Calculated properties

TiMnRhIr (space group F-43m)
functional: r²SCAN
V/N: 14 Å^3/atom

Sc4Hf2Zr (space group Immm)
functional: r²SCAN
V/N: 24 Å^3/atom

Zr2Pd2AlSb (space group I-42d)
functional: r²SCAN
V/N: 21 Å^3/atom

C13H17BCl2N2 (space group Cc)
functional: r²SCAN+rVV10
V/N: 10 Å^3/atom

NaIn3I8 (space group C2/m)
functional: r²SCAN+rVV10
V/N: 44 Å^3/atom

Ca2CuO2I (space group R-3m)
functional: r²SCAN
V/N: 21 Å^3/atom

Li5BiSi2O8 (space group C2)
functional: r²SCAN
V/N: 11 Å^3/atom

CuSc5Se4 (space group I4/m)
functional: r²SCAN
V/N: 20 Å^3/atom

YZr2Pt9 (space group P4/mmm)
functional: r²SCAN
V/N: 17 Å^3/atom

Co3Ni (space group Pmm2)
functional: r²SCAN
V/N: 11 Å^3/atom

La2Ni4PdAs3 (space group P-4m2)
functional: r²SCAN
V/N: 17 Å^3/atom

CuMnGaSe3 (space group Cm)
functional: r²SCAN
V/N: 23 Å^3/atom

ordered K0.5Li0.5BeCl3 (space group R-3)
functional: r²SCAN+rVV10
V/N: 24 Å^3/atom

PtAu2Sn8 (space group C2/m)
functional: r²SCAN
V/N: 25 Å^3/atom

K2Ba2NpO6 (space group C2/m)
functional: r²SCAN
V/N: 21 Å^3/atom

Ba3Ag4Ga4 (space group Immm)
functional: r²SCAN
V/N: 27 Å^3/atom

CdRuCl6 (space group C2/m)
functional: r²SCAN+rVV10
V/N: 28 Å^3/atom

Sn2GeS4 (space group Cm)
functional: r²SCAN+rVV10
V/N: 27 Å^3/atom

ZnNiSiO4 (space group Cmcm)
functional: r²SCAN+U
V/N: 10 Å^3/atom

C7H16ClNO4 (space group P21)
functional: r²SCAN+rVV10
V/N: 8 Å^3/atom

YScIr (space group P-62m)
functional: r²SCAN
V/N: 22 Å^3/atom

C8H7IO (space group Cc)
functional: r²SCAN+rVV10
V/N: 11 Å^3/atom
experiment: volume 11.80 Å³/atom (173 K, diffraction)

SrSnB12 (space group Fm-3m)
functional: r²SCAN
V/N: 11 Å^3/atom

Cs2AgNp3S8 (space group P1)
functional: r²SCAN+rVV10
V/N: 32 Å^3/atom